Simulation summary

At the r²SCAN+rVV10 shifted to the HSE06 gap level, Cr$_2$S$_2$IBr [#25] shows a theoretical onset above band gap of 0.10 eV, an onset of direct absorption at 10 per μm of 1.82 eV, a direct absorption at 589 nm of 7.5 per μm and an efficiency of an ideal solar cell 0.5 μm thick by direct absorption of 28.2 %. According to r²SCAN+rVV10, BiUTe [#129] has a net magnetic moment of 0.97 μB/atom. Experimentally, it has a saturation moment per atom of 0.7333 μB (single crystal, along c, 2 K, VSM magnetisation against field).